Formula	Symmetry	System	Functional	Theoretical band gap Eg [eV]	measured
elemental potassium (K)	Im-3m, cubic	(110) surface plane, film 11.1 angstroms in thickness	DFT-LDA	0.00	bulk K (Im-3m): band gap = 0 eV (a metal, no gap)